{"compound": "Pb2Ge2Se3Te", "space_group": "Pm", "method": "rev-vdW-DF2", "remark": "doubtful: the gap is so narrow that the bands may be inverted", "directionally averaged hole effective mass (harmonic mean) [m_e]": 0.254}
{"compound": "InAl2P3", "space_group": "I-4m2", "method": "PET-MAD-S 1.6+D3(BJ) (machine-learned potential)", "lowest zone-center optical phonon frequency (negative if imaginary) [cm⁻¹]": 87.84}
{"compound": "rock-salt thulium arsenide", "measured": "volume 23.28 Å³/atom (diffraction)", "method": "PET-OMat-S (machine-learned potential)", "average volume per atom [Å3/atom]": 23.7}
{"compound": "Sr2Fe2Ni5F18", "space_group": "P-1", "method": "r²SCAN", "magnetic moment per atom [μB/atom]": 0.22}
{"compound": "CsCl-type TiRh", "measured": "TiRh (P4/mmm): volume 14.95 Å³/atom (diffraction)", "method": "PET-OMat-S (machine-learned potential)", "average volume per atom [Å3/atom]": 15.0}
{"compound": "AlBP2", "space_group": "P-6m2", "method": "PBE+D3(BJ)", "remark": "without LO-TO splitting", "ω_max(Γ) [cm⁻¹]": 728}
{"compound": "NbCrP", "space_group": "Pnma", "method": "GGA-PBE", "highest spin magnetic moment among all atomic sites [μB]": 1.390}
{"compound": "Al3PAs2", "space_group": "Cc", "method": "GGA-PBEsol", "remark": "doubtful", "CBM effective mass [m_e]": 0.31}